1. face-centered cubic Sr: HSE06 average volume per atom 57.1 Å³ per atom; vs measured: volume 56.32 Å³/atom (diffraction)
2. CaMgSi (space group Pnma, No. 62): PBE+D3 lattice parameter a 7.353 Å, cell parameter along the b axis 4.375 Å, c lattice constant 8.173 Å; vs measured: a = 7.475, b = 4.427, c = 8.315 Å (296 K, diffraction, on the paper's own axes)